Simulation summary

Within r²SCAN+rVV10, a (0001) slab of CaIn2SbAs (space group No. 164) is found to have a surface energy of 0.87 J/m2.
Within r²SCAN, the (010) surface of Fr2GeO3 (space group C2/m) is found to have a surface energy of 0.21 J/m2.
Within r²SCAN, Be2Al2CSe2S (space group No. 25) is found to have a compression modulus of 100 GPa.
A (110) slab of lithium manganese fluoride (Li2MnF4) (space group No. 91) was studied in r²SCAN+U (remark: may be polar), where its surface energy equals 0.80 J/m2.
Within r²SCANh, sodium manganese aluminum fluoride (Na5Mn2AlF12) (space group No. 2) is found to have a calculated Eg (direct) of 3.73 eV, a D_calc of 3.28 g/cm³ and an energy above the lowest-energy combination of other phases of 42 meV/atom.
Tl2Si2O7 (space group C2/m) was studied in r²SCAN, where its formation energy equals -1.99 eV/atom.
γ′-V2O5 (space group No. 62) (temperature: 300) was studied in Boltzmann equation in r²SCAN+U, where its r2SCAN+U BTE lattice thermal conductivity κ_lat at 300 K, averaged over x, y and z equals 2.12 W/(m·K), its κ_lat along the lowest-conductivity axis (T = 300 K, BTE, r²SCAN+U) equals 1.26 W/(m·K), its lattice thermal conductivity anisotropy κ_max/κ_min at 300 K (r2SCAN+U, BTE) equals 2.74, its mode-averaged phonon linewidth normalized by frequency at 300 K in r2SCAN with a Hubbard U correction equals 4.2 % and its fraction of the lattice thermal conductivity from wave-like tunneling at 300 K in r2SCAN with a Hubbard U correction equals 29 %. Experimentally, V2O5 (Pmmn) has a thermal conductivity of 4.4 W/(m K) (298 K).
The (113) surface of BiGeTe3 (space group Cmc21) was studied in r²SCAN+rVV10, where its surface energy equals 0.35 J/m2.
GaV(BO3)2 (space group R-3) (temperature: 300) was studied in Boltzmann equation in r²SCAN, where its r2SCAN BTE mode-averaged phonon linewidth normalized by frequency at 300 K equals 0.87 % and its fractional contribution of intermode tunnelling to κph at T = 300 K from the phonon Boltzmann equation in r2SCAN equals 1.62 %.
barium neodymium copper telluride (BaNd3CuTe4) (space group No. 160) was studied in r²SCAN, for the best-conducting or the mean polarisation (remark: above a zero of ε1 at 1.01 eV that is too damped to count), where its ħω_p of the lowest plasmon (most conductive polarisation or polarisation average) equals 13.38 eV.
strontium yttrium oxide (Sr9Y2O12) (space group No. 65) was studied in r²SCAN+rVV10, where its rigidity modulus equals 55 GPa and its modulus of elasticity equals 139 GPa.
TiSnO4 (space group I-4m2) was studied in HSE06, where its net magnetic moment μ equals 0.00 Bohr magnetons per atom.
Within PBEsol, NiZnGa4 (space group P4/mmm) is found to have a compression modulus of 88 GPa.
Within r²SCAN, a (10-12) slab of Li-Pd-Ga compound LiPdGa (space group No. 164) is found to have a vacuum work function of 3.75 eV.
Within TASK, lithium beryllium phosphide (LiBeP) (space group No. 186) is found to have a TASK-calculated energy separation between the lowest direct gap and the fundamental gap of 0.56 eV.
LaGaO3 (space group Pm-3m) was studied in r²SCAN, where its rigidity modulus equals 116 GPa and its modulus of elasticity equals 291 GPa.
Within r²SCAN, of the electrons alone, at long wavelengths, rubidium lead fluoride (RbPbF3) (space group No. 161) is found to have an index of refraction of 1.625 and a linear birefringence of 0.001.
cobalt nickel zinc silicide (CoNi4Zn2Si8) (space group No. 166) (spin-orbit: if heavy) was studied in linear response in r²SCAN, where its electron-phonon coupling constant equals 0.43.
lithium lanthanum copper oxide (LiLaCu2O4) (space group No. 139) was studied in r²SCAN+U, where its volume equals 12.0 Å³ per atom.
Within r²SCAN, a (101) slab of YSbSe3 (space group No. 62) is found to have a surface energy of 0.26 J/m2.
Within r²SCAN, HfSiO4 (space group I41/amd) is found to have a static relative permittivity of 11.6. Experiment gives it a static permittivity of 9.71 (powder, LCR meter at 1 MHz).
A (0001) slab of Sn3AsTe2 (space group No. 164) was studied in r²SCAN+rVV10, where its vacuum work function equals 4.39 eV.
Within HSE06, the Ta-Ru-Cd-Sn compound Ta2Ru4CdSn (space group No. 141) is found to have a calculated energy gap of 0.30 eV.
calcium scandium aluminum silicide (CaScAlSi2) (space group No. 62) was studied in r²SCAN, where its rigidity modulus equals 64 GPa and its modulus of elasticity equals 153 GPa.